DFT results

r²SCAN, of the electrons alone, at long wavelengths gives ordered K₀.₅Na₀.₅N₃ (I422) a refractive index n of 1.604 and a double refraction of 0.253.
r²SCAN, of the electrons alone, at long wavelengths predicts that LiIn₂AlF₆ (Fm3̄m) has a refractive index n of 1.850 and a double refraction of 0.000.
r²SCAN, of the electrons alone, at long wavelengths gives LiAgCl₂ (Pmn2₁) a refractive index n of 1.720 and a double refraction of 0.026.
r²SCAN, of the electrons alone, at long wavelengths predicts that K3NaAu2As2 (P21/m) has a refractive index n of 2.752 and a double refraction of 1.015.
r²SCAN, of the electrons alone, at long wavelengths gives ZrS3 (P21/m) a refractive index n of 2.571 and a double refraction of 0.622.
r²SCAN, of the electrons alone, at long wavelengths predicts that hexagonal potassium hexafluorogermanate (P6₃mc) has a refractive index n of 1.410 and a double refraction of 0.008. Experimentally, K2GeF6 (hexagonal) has a refractive index of 1.381 (at 589 nm, along c).
r²SCAN, of the electrons alone, at long wavelengths gives Li₆Zr₄S₁₁ (P1̄) a refractive index n of 2.724 and a double refraction of 0.352.
r²SCAN, of the electrons alone gives Ag₃YCl₆ (R3̄) a refractive index n of 1.877 and a double refraction of 0.083.
r²SCAN, of the electrons alone, at long wavelengths gives barium magnesium carbonate (R3̄m) a refractive index n of 1.642 and a double refraction of 0.178. Experimentally, it has a refractive index of 1.519 (at 589 nm, along c, 298 K, immersion).
r²SCAN, of the electrons alone, at long wavelengths gives TlYS₂ (R3̄m) a refractive index n of 2.548 and a double refraction of 0.119.
r²SCAN, of the electrons alone, at long wavelengths predicts that BaPb₂F₆ (Immm) has a refractive index n of 1.687 and a double refraction of 0.006.
r²SCAN, of the electrons alone, at long wavelengths predicts that La4Ti3O12 (R-3) has a refractive index n of 2.345 and a double refraction of 0.151.
r²SCAN, of the electrons alone, at long wavelengths predicts that SrCuScS₃ (Cmcm) has a refractive index n of 2.614 and a double refraction of 0.295.
r²SCAN, of the electrons alone, at long wavelengths predicts that Li₂SrSnS₄ (I4̄2m) has a refractive index n of 2.158 and a double refraction of 0.026.
r²SCAN, of the electrons alone, at long wavelengths predicts that sodium bismuth sulfide (C2/c) has a refractive index n of 3.056 and a double refraction of 0.627.
r²SCAN, of the electrons alone, at long wavelengths predicts that LiBaCl₃ (R3̄c) has a refractive index n of 1.758 and a double refraction of 0.014.